At the r2SCAN+rVV10 level, Ca₈P₅ (space group Amm2) shows a spontaneous magnetization of 0.035 T and an electron spin polarisation at εF of 100 %.

According to r2SCAN+U+rVV10, BaMnBr6 (space group C2/c) has a spontaneous magnetization of 0.14 T.

According to r²SCAN, V2MnCo (space group P4/mmm) has a spontaneous magnetization of 0.47 T and an electron spin polarisation at εF of 50 %.

According to r²SCAN, LaNi₁₀Si₂ (space group Immm) has a spontaneous magnetization of 0.11 T and an electron spin polarisation at εF of -37 %.

According to r2SCAN+U, KTlUI6 (space group P-31c) has a spontaneous magnetization of 0.052 T.

According to r2SCAN+rVV10, KMnSe₃Zr (space group Cmcm) has a spontaneous magnetization of 0.31 T and an electron spin polarisation at εF of -100 %.

At the r²SCAN level, LiN₂Np (space group I4₁/amd) shows a spontaneous magnetization of 0.45 T and an electron spin polarisation at εF of 100 %.

At the r²SCAN level, L12 Co₃Pt shows a spontaneous magnetization of 1.52 T and an electron spin polarisation at εF of -67 %. Measurements on Co3Pt (phase not stated) find a saturation magnetisation of 1.382 T.

According to r²SCAN, Nb₃S₆Ti (space group P6₃22) has a spontaneous magnetization of 0.064 T and an electron spin polarisation at εF of 74 %.

According to r²SCAN, SeSn₃Y₅ (space group P6₃/mcm) has a spontaneous magnetization of 0.013 T and an electron spin polarisation at εF of 12 %.

At the r²SCAN level, CrPt₈Rh₂ (space group C2/m) shows a spontaneous magnetization of 0.038 T and an electron spin polarisation at εF of -20 %.

According to r2SCAN+rVV10, CaLa₂O₂ (space group I4/mmm) has a spontaneous magnetization of 0.089 T and an electron spin polarisation at εF of -1 %.

At the r²SCAN level, InMnSc₂ (space group P4/mmm) shows a spontaneous magnetization of 0.42 T and an electron spin polarisation at εF of -40 %.

At the r²SCAN level, Ba₂Cl₂Cu₃O₄ (space group I4/mmm) shows a spontaneous magnetization of 0.052 T and an electron spin polarisation at εF of 51 %.

According to r²SCAN, CoIn₂Sc₃Y₃ (space group P6̄2m) has a spontaneous magnetization of 0.11 T and an electron spin polarisation at εF of 55 %.

According to r²SCAN, CdF₈IrLi₂ (space group Cmmm) has a spontaneous magnetization of 0.080 T.

According to r²SCAN, CuO₆PdY₂ (space group P2₁/c) has a spontaneous magnetization of 0.10 T.

According to r²SCAN, CaIrO₃ (calcium iridate) (space group R3̄c) has a spontaneous magnetization of 0.20 T and an electron spin polarisation at εF of -97 %. Measurements on CaIrO3 (Cmcm) find a saturation moment per atom of 0.008 μB (polycrystal, 5 K, SQUID magnetometry).

At the r²SCAN level, Co3Pt5 (space group P4/mmm) shows a spontaneous magnetization of 0.84 T and an electron spin polarisation at εF of -51 %.

At the r2SCAN+rVV10 level, C₁₄H₁₆CuF₆N₈O₆S₂ (space group P1̄) shows a spontaneous magnetization of 0.021 T.

At the r²SCAN level, AsNi₂PSr₂ (space group P6̄m2) shows a spontaneous magnetization of 0.018 T and an electron spin polarisation at εF of -19 %.

According to r²SCAN, AlF₆Pu (space group Fm3̄m) has a spontaneous magnetization of 0.42 T.

At the r2SCAN+U+rVV10 level, Cl₈Mn₂Na₃ (space group C2/m) shows a spontaneous magnetization of 0.35 T and an electron spin polarisation at εF of 100 %.

According to r²SCAN, FrO₆PuSb (space group C2/m) has a spontaneous magnetization of 0.15 T.